Simulation summary

Formula & Space group & Case & Functional & Remark & Result & observed \\
\hline
Rb$_{2}$PtICl$_{3}$ & Amm2 & - & a model fitted to full electron-phonon transport (PBEsol, on bands fitted to HSE06's, with spin-orbit coupling) & - & best power factor with holes, as a mean over directions, by a model fitted to full matrix elements 1.6 μW/(cm K²) & - \\
La$_{2}$Lu$_{5}$Ru$_{2}$Rh$_{2}$ & I4/mmm & - & DFT-r2SCAN & - & volume 22.6 Å³ per atom & - \\
Th$_{2}$COF$_{2}$ & P$\bar{4}$m2 & - & DFT-HSE06 & - & net magnetic moment 0.00 μB per atom & - \\
Li$_{2}$PoO$_{3}$ & P$\bar{1}$ & spin polarization neglected & DFT-r2SCAN & - & computed band gap 3.58 eV & - \\
CsAgO & Cmcm & - & DFT-PBEsol & - & density 4.88 g/cm³ & CsAgO (KAgO type, I-4): density 5.1 g/cm³ (directly measured density) \\
KZrS$_{2}$ & R$\bar{3}$m & - & DFT-r2SCAN & - & density 3.58 g/cm³; energy above competing phases 3 meV/atom; states at Fermi level 0.41 per eV per atom & - \\
TlAuCl4 & C2/c & - & r2SCAN+rVV10 & - & lowest optical vibration at Γ 24 cm⁻¹; highest vibration at Γ, with the longitudinal shift 360 cm⁻¹ & - \\
Cs3RbKI5 & P4mm & - & r2SCAN+rVV10 & - & net magnetic moment 0.00 μB per atom & - \\
Sc$_{4}$RuCd$_{5}$ & P4/m & - & DFT-r2SCAN & - & volume 20.6 Å³ per atom & - \\
BN & P63/mmc & - & DFT-r2SCAN & without LO-TO splitting & highest zone-center phonon frequency 1369 cm⁻¹ & highest zone-centre phonon 1367 cm⁻¹ (hexagonal, AA' stacking, infrared spectroscopy) \\
Na$_{2}$RhH$_{3}$ & Immm & - & r2SCAN+rVV10 & - & energy above competing phases 57 meV/atom; states at Fermi level 0.13 per eV per atom & - \\
AlB2-type TiB$_{2}$ & P6/mmm & - & PBEsol, quasi-harmonic to first order & - & mean linear thermal expansion at 300 K by PBEsol 4.8 10⁻⁶/K; mean linear thermal expansion from 300 to 1000 K by PBEsol 6.9 10⁻⁶/K; mean Grüneisen parameter at 300 K by PBEsol 1.29 & linear thermal expansion coefficient 8.1 10⁻⁶/K (298 to 1573 K) \\
LiBiSe$_{2}$ & R$\bar{3}$m & - & r2SCAN, of the electrons alone, at long wavelengths & - & refractive index 3.254; birefringence 0.609 & - \\
KTaN$_{2}$ & I$\bar{4}$2d & - & DFT-HSE06 & - & formation energy -0.96 eV per atom & - \\
RhPS & Pca2$_{1}$ & - & DFT-r2SCAN & - & formation energy -0.87 eV per atom & - \\
A15 Mo$_{3}$Sn & - & - & linear response in PBEsol & - & electron-phonon coupling λ 0.44 & - \\